compound, space group, method, remark, result, lab value
BaYO(BO3), P-6m2, r2SCAN, -, r2SCAN high-frequency relative permittivity 3.44, -
Mg₂NiRh₅B₂, "P4/mbm, tetragonal", r2SCAN, -, atomic volume 12.4 Å³ per atom, -
scotlandite (lead sulfite), -, PBE, -, net magnetization 0.00 Bohr magnetons per atom, -
ZnHf(BO3)2, P-31c, PBE, -, enthalpy of formation -2.49 eV/atom, -
LiBiPoI₂, "R3m, rhombohedral", optB86b-vdW, -, theoretical smallest direct bandgap minus fundamental bandgap of an isolated layer 0.10 eV; ionisation energy of a free-standing layer 6.04 eV; vacuum level difference across the freestanding monolayer 1.63 eV; theoretical band gap increase from bulk to freestanding monolayer 0.18 eV; isolated-layer net areal moment density m/A 0 μB per nm², -
W₂Re₃Co₃B₄, "Pm, monoclinic", r2SCAN, -, enthalpy of formation -0.15 eV/atom, -
Ta₃Nb₃InSn, "R3, rhombohedral", PBE, -, enthalpy of formation -0.01 eV/atom, -
NaBaRh, "Cmcm, orthorhombic", "PET-OMat, harmonic (on a structure that the potential relaxed and DFT didn't)", -, "lowest Γ-point optical phonon frequency from a machine-learned potential (negative if imaginary) 48 cm-1; highest zone-centre mode wavenumber from an ML force field neglecting LO/TO splitting 266 cm-1; lowest phonon frequency at cell-doubling wavevectors from a machine-learning potential (negative if imaginary) 13 cm-1; most negative phonon frequency (MLIP, 0 if no imaginary modes) 0 cm-1; highest phonon frequency from a machine-learned interatomic potential 266 cm-1; average phonon frequency from a machine-learning interatomic potential 93 cm-1", -
CaUH₅, "P4/mmm, tetragonal", r2SCAN, the magnetic order is undecided, net magnetization 0.42 Bohr magnetons per atom, -
Tl₂MnF₆, "P3̄m1, trigonal", r²SCAN+U, -, enthalpy of formation -2.40 eV/atom, -
LiCaH₃, "Pnma, orthorhombic", GW (G0W0 from r²SCAN), -, theoretical electronic band gap 5.10 eV, -
Ta₃WC₃, "P4/mmm, tetragonal", r2SCAN, -, enthalpy of formation -0.51 eV/atom, -
KMoO₃, "Pm3̄m, cubic", PBE, -, net magnetization 0.00 Bohr magnetons per atom, -
SrCu(SeO₃)₂, "C2/c, monoclinic", PBEsol, -, largest transfer integral within the frontier d-band manifold 0.088 eV; spread of the on-site energies of the frontier d orbitals 0.00 eV; energy width of the frontier d-orbital band 0.38 eV; effective lattice dimensionality set by the strong intersite hopping amplitudes 1, -
tetragonal dimanganese antimonide, -, PBE, -, atomic volume 16.5 Å³ per atom, volume 18.17 Å³/atom (diffraction)
MnFeAlB2, Cmcm, r2SCAN, -, density 5.75 g/cm3; formation energy with respect to competing phases -2 meV atom⁻¹; cohesive energy 5.13 eV/atom; N(EF) 0.27 per eV per atom, -